Simulation summary

According to BEEF-vdW, tetragonal thallium monoselenide has a volume of 31.4 Å³/atom. When it is measured, the volume is 28.02 Å³/atom (diffraction). According to r²SCANh, olivine lithium manganese(II) phosphate has a volume of 10.6 Å³/atom. As measured, LiMnPO4 (Pnma) has a volume of 10.81 Å³/atom (diffraction). At the GGA-PBEsol level, AgSbO3 (space group Fd-3m) shows a volume of 13.6 Å³/atom. Experimentally, it has a volume of 13.44 Å³/atom (298 K, diffraction). At the r²SCAN+D3 level, CsYCdSe3 (space group Cmcm) shows a volume of 31.2 Å³/atom. When it is measured, the volume is 30.91 Å³/atom (153 K, diffraction). According to r²SCAN+D4, InGaO3 II has a volume of 11.4 Å³/atom. When InGaO3 (P63/mmc) is measured, the volume is 11.42 Å³/atom (diffraction). At the HSE06+D3 level, hexagonal ReB2 (space group P63/mmc) shows a volume of 8.8 Å³/atom. Experiment gives ReB2 (P63/mmc) a volume of 9.08 Å³/atom (diffraction). According to r2SCAN meta-GGA, quartz-type gallium(III) arsenate has a volume of 13.8 Å³/atom. When it is measured, the volume is 13.61 Å³/atom (173 K, diffraction). According to vdW-DF-cx, rhombohedral Bi (space group R-3m) has a volume of 34.5 Å³/atom. Measurements on Bi (R-3m) find a volume of 35.38 Å³/atom (diffraction). According to BEEF-vdW, AlB2-type chromium diboride has a volume of 7.7 Å³/atom. In the lab, CrB2 (P6/mmm) shows a volume of 7.82 Å³/atom (diffraction). According to MS2, 9R-barium ruthenium trioxide has a volume of 13.7 Å³/atom. In the lab, BaRuO3 (R-3m) shows a volume of 13.78 Å³/atom (diffraction). At the SCAN level, MnP-type chromium monoarsenide shows a volume of 16.5 Å³/atom. In the lab, it shows a volume of 15.57 Å³/atom (diffraction). At the optB88-vdW level, palladium cobalt oxide delafossite shows a volume of 10.5 Å³/atom.